Simulation summary

Q: What does SevenNet-l3i5+D3(BJ) (machine-learned potential) give for monoclinic InGaSSe (space group Pm)?
A: The ΔH_f is -0.58 eV/atom.

Q: What does LDA give for YGa3N4 (space group Cmmm) (remark: doubtful)?
A: The mean density of states in a window of roughly ±0.2 eV centred on E_F is 0.073 states/eV per atom.

Task: estimate the r²SCAN result for monoclinic In4N2PSb (space group Cm).
Answer: cell volume per atom 22.2 Å³ per atom

Q: What does r²SCAN give for rhombohedral HfSn3S8 (space group R-3m)?
A: The calculated direct band gap is 1.102 eV.

Task: estimate the GGA-PBE result for SrNi2Ge2 (space group I4/mmm) (at 3 GPa).
Answer: cell volume per atom 17.5 Å³ per atom

Task: estimate the GGA-PBEsol result for rhombohedral InGaAl2Se6 (space group R3) (applied [0001]–[1-100] shear of +3.38%) (remark: doubtful: the gap is so narrow that the bands may be inverted).
Answer: electron band mass 0.05 mₑ

Task: estimate the GFN1-xTB (tight binding) result for rhombohedral SiC4 (space group R3m) ((0001) biaxial strain, ε = +1%).
Answer: cell volume per atom 7.7 Å³ per atom

Q: What does LDA give for ZnSnO2 (space group I4mm)?
A: The cell volume per atom is 15.7 Å³ per atom.

Task: estimate the GW (G0W0@PBE) result for hexagonal Ga2AlN3 (space group P63mc).
Answer: calculated direct band gap 3.850 eV
As measured, Ga2AlN3 (alloy, P63mc) has a band gap of 4.09 eV (film, photoluminescence peak).

Q: What does GGA-PBEsol give for cubic lead(II) chloride (space group Fm-3m) (+1.5% strain applied along the [110] axis)?
A: The total energy per atom referenced to zero strain is 0.543 meV per atom and the uniaxial stress (tension positive) is 0.424 GPa.

Q: What does PET-MAD-S 1.6 (machine-learned potential) give for monoclinic AuHgPbAs2 (space group Cm) (remark: without LO-TO splitting)?
A: The highest Γ-point phonon frequency is 248 cm-1.

Q: What does GGA-PBE give for cubic BTO (space group Pm-3m) (-2.4% axial strain along [110] at fixed cross-section) (remark: without LO-TO splitting)?
A: The highest Γ-point phonon frequency is 480 cm-1.
When unstrained BaTiO3 (tetragonal perovskite, P4mm) is measured, the highest zone-centre phonon is 520 cm⁻¹ (powder, 300 K, Raman spectroscopy).

Task: estimate the RPBE result for rhombohedral Cd2SeTe (space group R3m).
Answer: ΔH_f -0.56 eV/atom

Task: estimate the GGA-PBE result for a 2D slab of germanium monoselenide (in-plane strain: +3%, biaxial).
Answer: avg. NN distance r_NN 2.532 Å, thickness d from the bottommost to the topmost atom 2.523 Å, minimum first-shell distance around Se 2.532 Å and longest Se bond length in the first coordination shell 2.684 Å

Q: What does MACE-MPA-0 (machine-learned potential) give for SnSiO4 (space group C2)?
A: The lowest zone-centre optic mode frequency (negative when imaginary) is -28.85 cm-1.

Task: estimate the vdW-DF-C09 result for rutile-type iridium dioxide ((001) biaxial strain, ε = -0.75%).
Answer: cell volume per atom 10.5 Å³ per atom
In experiments on unstrained IrO2 (P42/mnm), the volume is 10.68 Å³/atom (diffraction).

Task: estimate the GGA-PBE result for Ga8N5As3 (space group P3m1).
Answer: mean density of states in a window of roughly ±0.4 eV centred on E_F 0.198 states/eV per atom

Task: estimate the SevenNet-0+D3(BJ) (machine-learned potential) result for RbGa3 (space group I-4m2) (+2.4% biaxial strain in the (100) plane).
Answer: cell volume per atom 25.4 Å³ per atom

Q: What does GGA-PBE give for cubic NbRuAgAl (space group F-43m)?
A: The mean density of states in a window of roughly ±0.2 eV centred on E_F is 1.026 states/eV per atom and the average Fermi velocity is 2.434 10⁵ m/s.

Q: What does GLLB-SC give for SnCdO2 (space group Aem2) (on the lattice of SnGeO2)?
A: The electron band mass is 0.74 mₑ.

Q: What does CHGNet 0.3.0 (machine-learned potential) give for trigonal ScIn2GaN4 (space group P3m1)?
A: The cell volume per atom is 14.7 Å³ per atom.

Task: estimate the GGA-PBEsol result for Fe2CoPt2Ir3 (space group Pmm2) (-3% biaxial strain in the (010) plane) (remark: doubtful).
Answer: total energy per atom referenced to zero strain 34.34 meV per atom

Task: estimate the PET-OMAD-S (machine-learned potential) result for hexagonal SnGe (space group P63/mmc).
Answer: lowest zone-centre optic mode frequency (negative when imaginary) 67.24 cm-1

Q: What does r²SCAN give for tetragonal Hf3TiO8 (space group P-4m2) (cell parameters taken from Hf3ZrO8)?
A: The avg. NN distance r_NN is 2.026 Å and the ⟨d_NN⟩ (Ti site, 4-fold coordination) is 1.994 Å.